[HSE06+D3(BJ)] YZnAsS in R-3m, with the lattice vectors of YZnPS (remark: without LO-TO splitting): highest zone-center phonon = 311 cm-1
[r2SCAN meta-GGA] CsRbAuF6 in Cm, biaxially strained by +3% in the (010) plane (remark: without LO-TO splitting): highest zone-center phonon = 575 cm-1
[PET-MAD-S 1.6 (machine-learned potential)] Zn2Sn2As3Sb in C2, -2.4% (001) biaxial strain, out-of-plane dimension fixed (remark: without LO-TO splitting): highest zone-center phonon = 253 cm-1
[PET-OMat-S (machine-learned potential)] In4Ga2As3Sb3 in P3m1 (remark: without LO-TO splitting): highest zone-center phonon = 227 cm-1
[r2SCAN meta-GGA] V2Al3 in C2/m, +1% strain applied along the [001] axis (remark: without LO-TO splitting): highest zone-center phonon = 374 cm-1
[PET-OMat-S (machine-learned potential)] La2Ir2Ni in Immm, +4.5% biaxial strain in the (001) plane (remark: without LO-TO splitting): highest zone-center phonon = 167 cm-1
[MACE-MPA-0 (machine-learned potential)] InGaAs2 in Cm, biaxially strained by -0.75% in the (001) plane (remark: without LO-TO splitting): highest zone-center phonon = 236 cm-1
[DFT (PBEsol)] AgAlO2 (silver aluminium oxide) in Pna21, biaxially strained by -1.2% in the (001) plane (remark: without LO-TO splitting): highest zone-center phonon = 847 cm-1 [experiment: unstrained AgAlO2 (3-layer polytype, R-3m): highest zone-centre phonon = 711 cm⁻¹ (powder, Raman)]